Computed values

r2SCAN gives Sc4S3 (No. 65) a formation energy per atom of -1.81 eV per atom.
r2SCAN+rVV10, with HSE06's ε∞ predicts that Gd3ScO6 (Cmc21) has a max. k_t² of 0.6 %, a highest longitudinal piezoelectric g constant of 27.3 mV m/N, a maximum energy harvesting figure of merit e31,f²/ε of 2.3 GPa and a max. thickness-shear k² of 2.5 %.
r2SCAN gives GeAsN3 (20-1) (No. 4) a surface energy per unit area of 0.43 J m⁻².
r2SCAN predicts that ordered Ga0.5Al0.5P (No. 115) has a lattice thermal conductivity along the a axis at 300 K from the Boltzmann transport equation with r2SCAN of 57.24 W/mK, a phonon thermal conductivity along b at 300 K from r²SCAN Boltzmann transport calculations of 57.24 W/mK, a lattice thermal conductivity κL in the c direction at 300 K from the phonon BTE with the r2SCAN functional of 43.31 W/mK, a phonon MFP at 50% of cumulative κL at 300 K from the Boltzmann transport equation with r2SCAN of 324.5 nm, an isotropic average of the lattice thermal conductivity tensor at 300 K without isotopic disorder (phonon Boltzmann equation, r2SCAN meta-GGA) of 54.08 W/mK and a four-phonon (4ph) share of scattering among the phonons responsible for heat transport at 300 K from the Peierls–Boltzmann equation in r2SCAN of 5.8 %.
r2SCAN gives the (10-14) surface of Ta4C2N (R-3m) a surface energy per unit area of 2.66 J m⁻².
r2SCAN predicts that Al5Ti2Sc (No. 139) has an average volume per atom of 16.6 Å3/atom.
HSE06 predicts that GaZn3AgS5 (No. 1) has a theoretical E_gap of 2.80 eV.
r2SCAN predicts that half-Heusler SnPdTi (No. 216) has a formation energy per atom of -0.63 eV per atom.
r2SCAN gives Sn2Mg5Sr (No. 71) a phonon-limited resistivity at 300 K along the most conductive direction (r2SCAN) of 45.38 μΩ cm.
r2SCAN gives Ca5Zr3F22 (P21212) a modulus of rigidity (G) of 41 GPa and a modulus of elasticity of 108 GPa.
HSEsol gives AlCdSbTe (No. 160) a theoretical E_gap of 1.71 eV.
r2SCAN gives LaGeBO5 (P31) (remark: without LO-TO splitting) a top zone-centre optical mode of 1101 cm^-1.
r2SCAN+U predicts that CuV(PO4)2 (P-1) has an average volume per atom of 11.1 Å3/atom.
r2SCAN+rVV10 gives BiSn2Ba2 (No. 65) a B0 of 35 GPa.
r2SCAN+rVV10 predicts that orthorhombic-I ZrO2 (No. 61) has an average volume per atom of 11.2 Å3/atom. In experiments on ZrO2 (P21/c), the volume is 11.70 Å³/atom (diffraction).
r2SCAN predicts that Sr2Zr7O16 (R-3) has a net spin moment of 0.00 μB per atom.
HSE06 predicts that SrLi4P2 (No. 166) has a largest principal value of the lattice thermal conductivity tensor at 300 K (HSE06, phonon BTE) of 4.34 W/mK.
PBEsol gives the (102) surface of SrCu2Si2 (I4/mmm) an electron work function of 3.26 eV.
r2SCAN predicts that ZnIn2GeN4 (Pc) has a D_calc of 6.60 g/cm3, an energy above the lowest-energy combination of other phases of 16 meV/atom and a cohesive energy per atom of 3.86 eV per atom.
r2SCAN gives ZrHfSb (112) (No. 129) a surface energy per unit area of 1.45 J m⁻².
an optimally tuned hybrid (PBE-based, with a spin-orbit correction) gives MgSbF5 (No. 15) a theoretical difference between the minimum direct gap and the fundamental gap with the optimally tuned hybrid functional of 0.01 eV.
r2SCAN predicts that FeMn7 (321) (No. 229) has a surface energy per unit area of 1.85 J m⁻².
r2SCAN+U gives FeLiSi2O6 pyroxene (No. 15) an average volume per atom of 10.5 Å3/atom. As measured, it has a volume of 10.39 Å³/atom (diffraction).
r2SCAN+rVV10 gives Lu3CuGeSe7 (P63) a formation energy per atom of -1.38 eV per atom.